When ScNbO$_4$ in #31 (uniaxial strain ε = -3% along [001]) is calculated with LDA, the theoretical smallest direct gap is 2.467 eV. Experiment gives unstrained ScNbO4 (monoclinic wolframite-type, P2/c) a band gap of 4.8 eV (powder, UV-vis diffuse reflectance).